Simulation summary

Crystal, Space group, measured, Functional, V/N [Å^3/atom]
monoclinic Ba4GeBr4, C2/m, -, r²SCAN+rVV10, 38
MnPdPtO6, P-31c, -, r2SCAN meta-GGA, 10
monoclinic Sr2Ca3Pt2, C2/m, -, r2SCAN meta-GGA, 31
cubic RhPt3, Pm-3m, -, r2SCAN meta-GGA, 15
tetragonal AgBiW2O8, I-4, -, r2SCAN meta-GGA, 13
rhombohedral Ca3SiO5, R3m, volume 13.10 Å³/atom (diffraction), r2SCAN meta-GGA, 14
rhombohedral Na2AgRhBr6, R3, -, r²SCAN+rVV10, 26
triclinic ZnMn3O10, P-1, -, r²SCAN+U+rVV10, 13
monoclinic MnAs2Te4, C2/m, -, r²SCAN+rVV10, 28
monoclinic AgPd(SO4)2, C2/m, -, r2SCAN meta-GGA, 13
orthorhombic SrSbS3, Pnma, -, r2SCAN meta-GGA, 23
monoclinic Ti8Al3, C2/m, -, r2SCAN meta-GGA, 17
tetragonal TiRhZn, P4mm, -, r2SCAN meta-GGA, 15
YCuAl3, Pnma, -, r2SCAN meta-GGA, 18
rhombohedral Mg3CuZn8, R3m, -, r2SCAN meta-GGA, 15
La3YZr4O14, R-3m, -, r2SCAN meta-GGA, 14
orthorhombic Rb2PdBr2Cl2, Cmmm, -, r²SCAN+rVV10, 33
triclinic Co2NiIr2, P-1, -, r2SCAN meta-GGA, 12
trigonal Ca3Mn2Cu2Sb4, P-3m1, -, r2SCAN meta-GGA, 25
monoclinic Nb3W4Mo4, C2/m, -, r2SCAN meta-GGA, 16
monoclinic KNiOs2O8, C2/m, -, r²SCAN+U, 14
Pt5TlAs, P4/mmm, -, r2SCAN meta-GGA, 17
monoclinic Ca2PtGaO6, P21/c, -, r2SCAN meta-GGA, 11
triclinic C6H3ClF5N, P-1, "volume 12.79 Å³/atom (173 K, diffraction)", r²SCAN+rVV10, 12
monoclinic Ta5Co, C2/m, -, r2SCAN meta-GGA, 17
tetragonal Ru4Ga3Sn, P4/mmm, -, r2SCAN meta-GGA, 14
trigonal KBiNiBr6, P312, -, r²SCAN+U+rVV10, 33
triclinic C17H13FO4S, P-1, -, r²SCAN+rVV10, 9
tetragonal Rb4Hg3Cl10, I4/mmm, -, r²SCAN+rVV10, 30
orthorhombic NiV2O6, Amm2, NiV2O6 (P-1): volume 10.88 Å³/atom (diffraction), r²SCAN+U, 14
rhombohedral AgGaO2, R3m, "AgGaO2 (Pna21): volume 13.59 Å³/atom (293 K, diffraction)", r2SCAN meta-GGA, 12
tetragonal Ca4Mg3Cu, P4/mmm, -, r2SCAN meta-GGA, 29